Simulation summary

PET-OMat-S (machine-learned potential) gives a neutral Ni vacancy in PdNi2Si2 [P4/mbm] (30-atom cell, from the pure elements) a ΔE_f of 1.18 eV.
DFT-HSE06 predicts that the (11-20) surface of Cd2Zn3Se5 [R3m] (6.1 Å film) has an electron affinity χ of 3.63 eV.
DFT-PBEsol predicts that Cs3GeF7 [P4/mbm] has a theoretical max. energy gap near E_F of 4.681 eV and a theoretical E_LUMO − E_HOMO of 4.681 eV.
DFT-PBEsol predicts that Cl at the S position (ClS) in Y2SiS [I41/amd] (6.25% Cl) has a density of states within about 0.4 eV of the Fermi energy of 0.255 states/eV per atom.
HSE12 predicts that the (10-10) surface of Sc3Pd2Cu [P-3m1] (11.9 Å film) has a work function Φ of 3.29 eV.
DFT (LDA) gives Pb substituting for Mo in β-MoB2 [R-3m] (1 in 8) (remark: doubtful: it includes the strain energy of another functional's geometry) a ΔE_sub of 7.24 eV.
DFT-r2SCAN gives Si substituting for Ga in chalcopyrite CuGaSe2 [I-42d] (10% Si) a lattice parameter a of 5.612 angstrom, a lattice constant c of 11.14 angstrom, a ⟨d_NN⟩ (dopant site, 4-fold coordination) of 2.438 angstrom and a relative change in volume per atom of 0.443 %.
DFT-r2SCAN predicts that NbIr8 [I4/mmm] has a volume per atom of 14.5 Å3/atom.
DFT-PBEsol predicts that the (111) surface of Li2PtH6 [Fm-3m] (3.8 Å film) has a theoretical E_gap of 3.55 eV.
DFT-PBEsol predicts that Mg2AuGaSe4 [I-42m] has a K_0 of 57 GPa.
DFT-r2SCAN predicts that Ca at the La position (CaLa) (next to 4 Fe and 10 Sn) in La3Fe2Sn7 [P2/m] (1 in 6) has a density of states within about 0.4 eV of the Fermi energy of 0.573 states/eV per atom, a spin polarisation of the electronic states near the Fermi level of -32.78 %, a net spin magnetic moment per cell of 7.88 Bohr magnetons and a maximum local spin moment of 2.127 Bohr magnetons.
DFT-PBEsol gives CsRbHOCl [Cm] a frequency of the lowest Γ-point optical mode (negative values denote imaginary frequencies) of 37.39 1/cm.
DD-r2SCANH predicts that Ag2MnSnBr6 [R-3] has a magnetic moment per atom of 0.50 μB per atom.
PET-MAD-S 1.6+D3(BJ) (machine-learned potential) gives Al7GeC4O4 [R3m] (middle pair) a defect pairing energy (negative when pairing is favourable) of -0.191 eV.
DFT-r2SCAN predicts that Cu at the Mg position (CuMg) in MgTi2O4 [I41/amd] (1 in 4) (remark: doubtful: the cells may differ in a second way, such as a distortion that only some of them made, so their differences needn't come from the stated change) has a density of states within about 0.4 eV of the Fermi energy of 0.419 states/eV per atom.
DFT-PBEsol predicts that CsMnVCl6 [P312] has a frequency of the lowest Γ-point optical mode (negative values denote imaginary frequencies) of 44.00 1/cm.
DFT-r2SCAN gives Ti3InO [Cmcm] a density of states within about 0.4 eV of the Fermi energy of 0.602 states/eV per atom.
HSE12 predicts that α-NiMoO4 has a theoretical max. energy gap near E_F of 4.821 eV, a theoretical E_LUMO − E_HOMO of 4.821 eV and a maximum local spin moment of 1.771 Bohr magnetons. Measurements on it find an optical gap of 2.81 eV (powder, UV-Vis diffuse reflectance) and an ordered moment of 1.62 μB (for Ni, 1.5 K, neutron powder diffraction).
DFT-HSE06 gives a neutral Zr vacancy (site 3 of 4) in CaPb3Zr4O12 [P1] (40-atom cell) an average outward relaxation of the first-neighbor shell around the defect of 0.286 angstrom and a maximum change in position of a host atom of 0.774 angstrom.
HSE06+D3(BJ) gives a two-dimensional (2D) nanosheet of In6TeS2Se3 [Cm] (1 layer) a theoretical direct band gap of 2.272 eV and a harmonic average of the effective mass of holes over crystal directions of 0.303 m_0.
DFT-HSE06 gives a neutral O interstitial in SrBi2SnO6 [R3] (30-atom cell, from the pure elements) (remark: doubtful: it includes the strain energy of another functional's geometry) a ΔE_f of 0.90 eV.
DFT-PBEsol gives Li at the Si position (LiSi) in ZrNi2Si2 [I4/mmm] (1 in 10) a ΔE_sub of 2.59 eV.
revTPSS predicts that SrZrPdTe3 [P21/m] (remark: doubtful: it includes the strain energy of another functional's geometry) has a formation energy from the elements of -1.12 eV atom⁻¹.
DFT-PBEsol gives a (010) slab of La2S3 [C2/m] (18.9 Å film) an electron affinity χ of 2.87 eV.
evGW@r2SCAN predicts that a neutral vacant N site (VN) in Ca3GeN3 [R-3] (28-atom cell) has a theoretical max. energy gap near E_F of 1.212 eV and a theoretical E_LUMO − E_HOMO of 1.212 eV.
MVS gives the (0001) surface of Pd2TeSe6 [P-31m] (9.7 Å film) a work function Φ of 5.45 eV.
DFT-r2SCAN predicts that Cd5ZnS5Te [Cm] has a lattice parameter a of 15.47 angstrom, a b lattice parameter of 4.172 angstrom and a lattice constant c of 9.945 angstrom.
DFT-HSE06 gives IrPtGe [F-43m] a density of states within about 0.4 eV of the Fermi energy of 0.275 states/eV per atom.
DFT-PBEsol gives Pt at the Au position (PtAu) (site 4 of 4) in CaAu4Al8Si [P4mm] (1 in 8) a ΔE_sub of -0.99 eV.
DFT-HSE06 predicts that a (100) slab of RbBa2TaO5 [Immm] (8.1 Å film) has an electron affinity χ of 0.82 eV.
DFT-r2SCAN gives a (010) slab of BaInTaO5 [C2/c] (9.7 Å film) a valence band maximum below the vacuum level of 5.37 eV.
DFT-r2SCAN gives a neutral Y vacancy (6-fold site) in Y4Ir4Ga [C2/m] (27-atom cell) a density of states within about 0.4 eV of the Fermi energy of 0.552 states/eV per atom.